GeSi4 (Cm) / HSE06@PBE / computed largest gap near EF: 1.103 eV / computed energy separation between the highest filled and lowest empty states: 1.103 eV; vs experiment: Si0.8Ge0.2 (alloy, amorphous): optical gap = 1.62 eV (film, hydrogenated (a-Si1-xGex:H), glow discharge)
spinel Sn3N4 (Fd-3m), neutral Sn vacancy (4-fold site), 28-atom cell / PBE / computed largest gap near EF: 0.209 eV / computed energy separation between the highest filled and lowest empty states: 0.000 eV; vs experiment: undoped Sn3N4 (γ, spinel, Fd-3m): band gap = 1.55 eV
β-Ge3N4 (P6_3/m) / HSE06 / computed largest gap near EF: 3.701 eV / computed energy separation between the highest filled and lowest empty states: 3.701 eV
Ga4As3P (P-43m), neutral antisite As on the P sublattice (AsP), 32-atom cell / HSE06@PBE / computed largest gap near EF: 1.562 eV / computed energy separation between the highest filled and lowest empty states: 1.562 eV; vs experiment: Ga4As3P (alloy, F-43m): band gap = 1.72 eV (film, photoluminescence)
Sc4AlN5 (C2/m), neutral antisite Al on the Sc sublattice (AlSc) (site 1 of 2), 30-atom cell / HSE06 / computed largest gap near EF: 1.483 eV / computed energy separation between the highest filled and lowest empty states: 1.483 eV
Ga3PAs2 (P3m1), neutral O in an interstitial position (O_i), under -0.75% of biaxial strain in the (0001) plane ({111} on the underlying cubic axes), 24-atom cell / PBEsol / computed largest gap near EF: 0.560 eV / computed energy separation between the highest filled and lowest empty states: 0.560 eV
InGaSe2 (P-3m1) / HSE03 / computed largest gap near EF: 1.145 eV / computed energy separation between the highest filled and lowest empty states: 1.145 eV
CaZrTa2O8 (C2) / r2SCAN / computed largest gap near EF: 4.058 eV / computed energy separation between the highest filled and lowest empty states: 4.058 eV
ZnAlInSe4 (I-4), N dopant on a Se site (NSe), 1 in 20 / B3LYP (remark: doubtful) / computed largest gap near EF: 1.581 eV
MgZnAl4O8 (I-4m2) / PBE / computed largest gap near EF: 4.307 eV / computed energy separation between the highest filled and lowest empty states: 4.307 eV
ZrTiSn2S8 (P3m1) / PBE+D3(BJ) / computed largest gap near EF: 0.398 eV / computed energy separation between the highest filled and lowest empty states: 0.398 eV
LiAsF6 (R-3) / WC (remark: doubtful) / computed largest gap near EF: 4.738 eV